Calculated properties

MgNZr₃ (Pmmm), (100) plane strained biaxially by -3.6%, remaining dimensions unchanged / r2SCAN meta-GGA / avg. NN distance rNN: 2.376 Å / shortest Zr–X distance (X in the first shell): 2.133 Å / longest Zr–X distance (X = first-shell neighbor): 2.243 Å
ScPdIn2 (P4/mmm) / r²SCAN+SOC (remark: doubtful) / density of electronic states g(E) within roughly 0.2 eV on either side of the Fermi level: 0.653 states/eV per atom
NbTa (Cmme) / DFT (PBEsol) / lowest zone-center optical phonon frequency (negative if imaginary): 71.71 cm⁻¹
BaPdGa3 (I4mm) / AM05 / density of electronic states g(E) within roughly 0.2 eV on either side of the Fermi level: 0.491 states/eV per atom
AlNi₃ (Fm-3m) / optPBE-vdW (remark: without LO-TO splitting) / highest phonon wavenumber at q = 0 (without LO–TO splitting): 309 cm⁻¹
AsGa₄In₂NP₄ (P1), -1% (100) biaxial strain / HSE06 hybrid DFT / theoretical band-gap energy: 1.11 eV
tetragonal perovskite O₃PbTi, uniaxial strain ∥ [110]: +1.5% / r2SCAN meta-GGA (remark: doubtful: two programs disagree under PBEsol) / unit-cell edge length c: 4.219 Å / avg. transverse strain εT: -1.329 % [measured: unstrained O3PbTi (tetragonal perovskite, P4mm): a = 3.902, c = 4.143 Å]
Al₄As₂PSb (I-4) / DFT-LDA (remark: doubtful) / conduction-band effective mass: 0.28 m0
In₂TaTi₃ (P4/mmm), at 10 gigapascals / DFT (PBEsol) / density of electronic states g(E) within roughly 0.2 eV on either side of the Fermi level: 0.656 states/eV per atom
TaPtTl (F-43m) / HSE06 hybrid DFT / theoretical minimum direct band gap: 1.428 eV
Cu₃NbRu₃Ta (P4mm) / DFT (PBEsol) / density of electronic states g(E) within roughly 0.2 eV on either side of the Fermi level: 0.741 states/eV per atom / Voigt–Reuss–Hill shear modulus: 83.96 GPa / VRH-averaged elastic modulus E: 223.5 GPa / second-order elastic constant C11: 301.8 GPa / second-order elastic constant C12: 182.7 GPa / second-order elastic constant C13: 188.1 GPa
Se₄V (P4/mcc) / SG4 / second-order elastic constant C33: 128.3 GPa / second-order elastic constant C44: 21.48 GPa / ν_VRH: 0.244 / longitudinal sound velocity vl (polycrystalline): 4.166 km s⁻¹ / polycrystalline shear wave velocity: 2.425 km s⁻¹ / Debye temperature derived from elastic moduli: 294.2 K
Ta4Pt (I4/m) / HSE12s / theoretical band-gap energy: 0.00 eV
Ag2HgI4 (I-42m) / GFN1-xTB (tight binding) / theoretical band-gap energy: 3.27 eV [measured: Ag2HgI4 (I-4): band gap = 2.45 eV (nanostructure, diffuse reflectance)]
RhTi₃ (Pm-3m) / HSE06 hybrid DFT / V/N: 15.8 Å^3/atom
BiKSSe (R3m) / r2SCAN meta-GGA (remark: doubtful) / hole effective mass (harmonic mean over directions): 1.681 m0